formula	symmetry	method	result	observed
cubic CuNiCr4S8	No. 216	r2SCAN	cell volume per atom 16.9 Å³ per atom	-
monoclinic CaZn2F6	No. 12	r2SCAN	ΔE_f -3.10 eV/atom	-
orthorhombic CsAu	No. 63	PBE	ΔE_f -0.33 eV/atom	-
Ru2IrZn5	Pnma	the learned potential PET-MAD, at its own relaxed structure and not DFT's	mean atomic volume of the MLFF-optimized structure 13.47 Å³ per atom; MLIP formation energy (MLIP-relaxed structures) -0.079 eV/atom; energy relative to competing phases from a machine-learning potential at its own optimized geometries 146 meV per atom	-
rhombohedral RbLuTe2	No. 166	r2SCAN	magnetization M 0.00 Bohr magnetons per atom	-
hexagonal Rb3Mo2Cl9	No. 194	r²SCAN+rVV10	magnetization M 0.00 Bohr magnetons per atom	-
TiVO4	I-4m2	r2SCAN	theoretical density 4.03 g/cm³; energy relative to competing phases 45 meV per atom; atomization energy per atom 6.39 eV/atom; D(E_F) 0.15 per eV per atom	-
Zr6O	R-3	r2SCAN	theoretical density 6.54 g/cm³; energy relative to competing phases -5 meV per atom; atomization energy per atom 6.16 eV/atom; D(E_F) 0.41 per eV per atom	-
MgAs2Br2	P-3m1	r²SCAN+rVV10	cell volume per atom 26.3 Å³ per atom	-
orthorhombic SrFe2As2	-	PBE	maximum atomic magnetic moment μ_max 1.86 μ_B; J_s 0.00 T; Fermi-level spin polarization magnitude 0.0 %; magnetic energy difference ΔE = E_other − E_FM (lowest-energy other order) -63 meV per magnetic atom	ordered moment 0.8 μB (orthorhombic (low temperature), for Fe, muon spin rotation)
rhombohedral Fe2GaMoO6	No. 146	r²SCAN+U	magnetic energy difference ΔE = E_other − E_FM (lowest-energy other order) -191 meV per magnetic atom	-
orthorhombic K2CrSe2	No. 71	r2SCAN	maximum atomic magnetic moment μ_max 3.50 μ_B; J_s 0.00 T; magnetic energy difference ΔE = E_other − E_FM (lowest-energy other order) -4 meV per magnetic atom	-
SrCaTi2N4	P4/nmm	r2SCAN	ΔE_f -1.62 eV/atom	-
hexagonal CsLuS2	No. 194	r2SCAN	high-frequency dielectric constant ε_∞ 4.71; min. optical phonon freq. (Γ point) 35 cm⁻¹; maximum phonon frequency ω_max at Γ (with NAC) 291 cm⁻¹	-
CuB2PS6	C2	HSEsol	cell volume per atom 16.2 Å³ per atom	-
NaAuS	Fddd	r²SCAN+rVV10	shear modulus 9 GPa; E-modulus 26 GPa	-